First-principles data

Formula; Space group; Case; measured; Method; Remark; Result
HfTa3C4; Cmmm; (010) surface; -; DFT (r2SCAN); -; surface energy σ 1.7 J m-2
Ir7Fe; P4/mmm, tetragonal; -; -; DFT (r2SCAN); -; E_f -0.1 eV per atom
Ti6Ni7Ga16N; Fm-3m; -; -; DFT (r2SCAN); -; net spin moment 0.0 μ_B/atom
Ruddlesden-Popper Sr2TiO4; I4/mmm; -; band gap 3.33 eV (Ruddlesden-Popper n=1 layered perovskite, tetragonal, powder, UV-Vis diffuse reflectance); hybrid DFT (HSE06); -; calculated Eg 3.5 eV
Hf2C(10-14); R-3m, rhombohedral; -; -; DFT (r2SCAN); -; surface energy σ 2.0 J m-2
Rh4AlSi3; R3; (10-11) surface; -; the study of adsorption in HSE06+D4 (starting from r²SCAN's structures); -; HSE06+D4 adsorption energy of hydrogen -0.20 eV
BiHg2La(111); P4/mmm, tetragonal; -; -; RPBE; on (111), O next to La, H to Bi and La; "RPBE energy barrier for dissociative chemisorption of H2O(g) 0.22 eV; ΔE‡(H2O* dissociation, RPBE) 0.74 eV; H2O dissociation TS energy (RPBE) 0.22 eV"
ZnCuAgSiTe4; I-4, tetragonal; -; -; DFT (r2SCAN); -; calculated Eg 0.5 eV
ZnCd2Te2Se; Cmc21, orthorhombic; H in an interstitial position; -; r²SCAN+rVV10; may include the filling of a band; binding energy of a single interstitial H atom -2.27 eV
Ba2GeAs2; P21/c, monoclinic; -; -; DFT (r2SCAN); -; "G 23 GPa; elastic modulus 57 GPa"
Pd3Mg2Y3(001); Cmcm, orthorhombic; -; -; DFT (r2SCAN); -; surface energy σ 1.1 J m-2
MnTiGe; P-62m, hexagonal; -; -; DFT (r2SCAN); -; "G 76 GPa; elastic modulus 186 GPa"
Sc6SiS5; C2/m, monoclinic; -; -; RPBE; -; N adsorption energy (RPBE) -0.43 eV
V2TcRu; Fm-3m; (331) surface; -; DFT (r2SCAN); -; surface energy σ 3.1 J m-2
Ag2BaGeS4; I-42m, tetragonal; -; -; HSE06 with spin-orbit coupling where it matters, averaged at 300 K, over all directions; -; ⟨mh*⟩ (HSE06) 0.57 m0
palladseite (Pd17Se15); -; -; -; DFT (r2SCAN); -; E_f -0.4 eV per atom
VSr2Cl6; P21/c, monoclinic; -; -; hybrid DFT (HSE06); -; "calculated lowest direct bandgap 4.45 eV; calculated band gap including spin-orbit coupling 4.41 eV"
FeTi2Si2; C2/m, monoclinic; -; -; DFT (r2SCAN); -; "theoretical density 4.94 g/cm³; E_hull (compound itself excluded from the hull) 59 meV/atom; atomisation energy per atom 5.32 eV per atom; DOS at the Fermi level 0.42 per eV per atom"
Cd3AuCa4; Pmm2, orthorhombic; -; -; DFT (r2SCAN); -; net spin moment 0.0 μ_B/atom
Mo16Hf16C33; R3m, rhombohedral; no spin; -; DFT (r2SCAN); -; "theoretical density 10.71 g/cm³; atomisation energy per atom 7.26 eV per atom; DOS at the Fermi level 0.095 per eV per atom"
NbRbSBr4; P4/n, tetragonal; -; -; derived from HSE06, and from the study of self-trapping (r²SCAN, with the carrier's self-interaction removed), with any spin-orbit correction; -; calculated band gap (including any spin-orbit correction) minus the self-trapped electron level depth 1.99 eV
Bi8In4Nb3ReO28; P1; (010) surface; -; DFT (r2SCAN); -; surface energy σ 0.8 J m-2
ZrGe(111); Cmcm, orthorhombic; -; -; DFT (r2SCAN); -; surface energy σ 1.2 J m-2
ZnNa2O2; P21/c, monoclinic; -; ZnNa2O2 (phase not stated): formation enthalpy -188 kcal/mol, or -1.63 eV/atom (298 K); hybrid DFT (HSE06); -; E_f -1.4 eV per atom